{"formula": "Bi2Sn2Te2S3", "sg": "P-3m1", "xc": "r2SCAN+rVV10", "pressure coefficient of the band gap dE_g/dP [meV/GPa]": -133, "theoretical bandgap volume deformation potential αV [eV]": 4.65, "theoretical direct-gap volume deformation potential aV [eV]": 4.65, "bulk modulus (K) [GPa]": 35.1}
{"formula": "Ga2 Se1 Si1", "sg": "I-42d, no. 122", "xc": "r²SCAN", "pressure coefficient of the band gap dE_g/dP [meV/GPa]": 26.0, "theoretical bandgap volume deformation potential αV [eV]": -1.66, "theoretical direct-gap volume deformation potential aV [eV]": -5.95, "bulk modulus (K) [GPa]": 63.9}
{"formula": "La2BiCuSe5", "sg": "Cmc21", "xc": "r2SCAN+rVV10", "pressure coefficient of the band gap dE_g/dP [meV/GPa]": -0.7, "theoretical bandgap volume deformation potential αV [eV]": 0.05, "theoretical direct-gap volume deformation potential aV [eV]": 0.05, "bulk modulus (K) [GPa]": 70.3}
{"formula": "In1 O4 Sb1", "sg": "P21/c, no. 14", "xc": "r²SCAN", "pressure coefficient of the band gap dE_g/dP [meV/GPa]": 51.0, "theoretical bandgap volume deformation potential αV [eV]": -9.46, "theoretical direct-gap volume deformation potential aV [eV]": -9.46, "bulk modulus (K) [GPa]": 185}
{"formula": "Nd1 S6 Y3", "sg": "P21/m, no. 11", "xc": "r²SCAN", "remark": "4f levels left out", "pressure coefficient of the band gap dE_g/dP [meV/GPa]": -36.4, "theoretical bandgap volume deformation potential αV [eV]": 2.75, "theoretical direct-gap volume deformation potential aV [eV]": 2.75, "bulk modulus (K) [GPa]": 75.6}
{"formula": "GaCrF6", "sg": "R-3", "xc": "r2SCAN+U", "pressure coefficient of the band gap dE_g/dP [meV/GPa]": 70.4, "theoretical bandgap volume deformation potential αV [eV]": -2.62, "theoretical direct-gap volume deformation potential aV [eV]": -2.62, "relative change in magnetic moment per unit volumetric strain, (dM/M)/(dV/V)": 0.00, "bulk modulus (K) [GPa]": 37.2}
{"formula": "BaAg2SiSe4", "sg": "I-42m", "xc": "r2SCAN+rVV10", "pressure coefficient of the band gap dE_g/dP [meV/GPa]": -16.6, "theoretical bandgap volume deformation potential αV [eV]": 0.75, "theoretical direct-gap volume deformation potential aV [eV]": 2.92, "bulk modulus (K) [GPa]": 45.3}
{"formula": "Ca1 Ga2 O12 Se4", "sg": "P-1, no. 2", "xc": "r²SCAN", "pressure coefficient of the band gap dE_g/dP [meV/GPa]": -21.2, "theoretical bandgap volume deformation potential αV [eV]": 1.31, "theoretical direct-gap volume deformation potential aV [eV]": 1.32, "bulk modulus (K) [GPa]": 61.6}
{"formula": "P1 S4 Sn1 Tl1", "sg": "Pna21, no. 33", "xc": "r2SCAN+rVV10", "pressure coefficient of the band gap dE_g/dP [meV/GPa]": -184, "theoretical bandgap volume deformation potential αV [eV]": 4.40, "theoretical direct-gap volume deformation potential aV [eV]": 4.40, "bulk modulus (K) [GPa]": 23.9}
{"formula": "Bi1 In1 Ir2 Nb2", "sg": "I-42d, no. 122", "xc": "r²SCAN", "pressure coefficient of the band gap dE_g/dP [meV/GPa]": 0.1, "theoretical bandgap volume deformation potential αV [eV]": -0.02, "theoretical direct-gap volume deformation potential aV [eV]": -0.02, "bulk modulus (K) [GPa]": 172}
{"formula": "PtSe2", "sg": "R-3m", "xc": "r2SCAN+rVV10", "pressure coefficient of the band gap dE_g/dP [meV/GPa]": -260, "theoretical bandgap volume deformation potential αV [eV]": 7.24, "theoretical direct-gap volume deformation potential aV [eV]": 3.35, "bulk modulus (K) [GPa]": 27.9}
{"formula": "MoO3", "sg": "R3c", "xc": "r²SCAN", "pressure coefficient of the band gap dE_g/dP [meV/GPa]": 93.4, "theoretical bandgap volume deformation potential αV [eV]": -2.67, "theoretical direct-gap volume deformation potential aV [eV]": -2.95, "bulk modulus (K) [GPa]": 28.6}
{"formula": "Li3 O4 Ta1", "sg": "Pmn21, no. 31", "xc": "r²SCAN", "pressure coefficient of the band gap dE_g/dP [meV/GPa]": 45.1, "theoretical bandgap volume deformation potential αV [eV]": -2.71, "theoretical direct-gap volume deformation potential aV [eV]": -4.71, "bulk modulus (K) [GPa]": 60.0}
{"formula": "Ba2Cu2P2Te2O13", "sg": "C2/c", "xc": "r²SCAN", "pressure coefficient of the band gap dE_g/dP [meV/GPa]": -0.2, "theoretical bandgap volume deformation potential αV [eV]": 0.01, "theoretical direct-gap volume deformation potential aV [eV]": -1.17, "relative change in magnetic moment per unit volumetric strain, (dM/M)/(dV/V)": 0.07, "bulk modulus (K) [GPa]": 53.9}
{"formula": "SmRhO3", "sg": "Pnma", "xc": "r²SCAN", "remark": "4f levels left out", "pressure coefficient of the band gap dE_g/dP [meV/GPa]": 5.7, "theoretical bandgap volume deformation potential αV [eV]": -1.16, "theoretical direct-gap volume deformation potential aV [eV]": -1.20, "bulk modulus (K) [GPa]": 202}
{"formula": "K2NaCuF6 elpasolite", "xc": "r²SCAN", "pressure coefficient of the band gap dE_g/dP [meV/GPa]": 7.6, "theoretical bandgap volume deformation potential αV [eV]": -0.40, "theoretical direct-gap volume deformation potential aV [eV]": -0.36, "relative change in magnetic moment per unit volumetric strain, (dM/M)/(dV/V)": 0.03, "bulk modulus (K) [GPa]": 52.3}
{"formula": "As2 K4 Pd1 S8", "sg": "P-1, no. 2", "xc": "r2SCAN+rVV10", "pressure coefficient of the band gap dE_g/dP [meV/GPa]": -21.8, "theoretical bandgap volume deformation potential αV [eV]": 0.40, "theoretical direct-gap volume deformation potential aV [eV]": 0.40, "bulk modulus (K) [GPa]": 18.5}
{"formula": "LaAlV2O8", "sg": "P-3m1", "xc": "r²SCAN", "pressure coefficient of the band gap dE_g/dP [meV/GPa]": 14.6, "theoretical bandgap volume deformation potential αV [eV]": -1.71, "theoretical direct-gap volume deformation potential aV [eV]": -1.70, "bulk modulus (K) [GPa]": 117}
{"formula": "H6 Ir1 Li3", "sg": "Pnma, no. 62", "xc": "r²SCAN", "pressure coefficient of the band gap dE_g/dP [meV/GPa]": -28.4, "theoretical bandgap volume deformation potential αV [eV]": 1.13, "theoretical direct-gap volume deformation potential aV [eV]": -0.37, "bulk modulus (K) [GPa]": 39.9}
{"formula": "MgHg2CdS4", "sg": "I-42m", "xc": "r2SCAN+rVV10", "pressure coefficient of the band gap dE_g/dP [meV/GPa]": 37.6, "theoretical bandgap volume deformation potential αV [eV]": -2.32, "theoretical direct-gap volume deformation potential aV [eV]": -2.32, "bulk modulus (K) [GPa]": 61.7}
{"formula": "C10H8CdClN3S", "sg": "P-1, no. 2", "xc": "r2SCAN+rVV10", "pressure coefficient of the band gap dE_g/dP [meV/GPa]": -22.1, "theoretical bandgap volume deformation potential αV [eV]": 0.34, "bulk modulus (K) [GPa]": 15.6}
{"formula": "Ag3 S1 Se3 Ta1", "sg": "R3m, no. 160", "xc": "r2SCAN+rVV10", "pressure coefficient of the band gap dE_g/dP [meV/GPa]": 33.4, "theoretical bandgap volume deformation potential αV [eV]": -0.81, "theoretical direct-gap volume deformation potential aV [eV]": 0.77, "bulk modulus (K) [GPa]": 24.2}
{"formula": "Bi4SeS5", "sg": "C2/m", "xc": "r2SCAN+rVV10", "pressure coefficient of the band gap dE_g/dP [meV/GPa]": -86.2, "theoretical bandgap volume deformation potential αV [eV]": 2.30, "theoretical direct-gap volume deformation potential aV [eV]": 2.66, "bulk modulus (K) [GPa]": 26.7}
{"formula": "hexagonal Li2O2", "sg": "P63/mmc, no. 194", "xc": "r²SCAN", "pressure coefficient of the band gap dE_g/dP [meV/GPa]": 18.8, "theoretical bandgap volume deformation potential αV [eV]": -1.52, "theoretical direct-gap volume deformation potential aV [eV]": -1.55, "bulk modulus (K) [GPa]": 80.8, "experiment": "bulk modulus = 94.77 GPa (powder, synchrotron XRD in a diamond anvil cell to 57 GPa)"}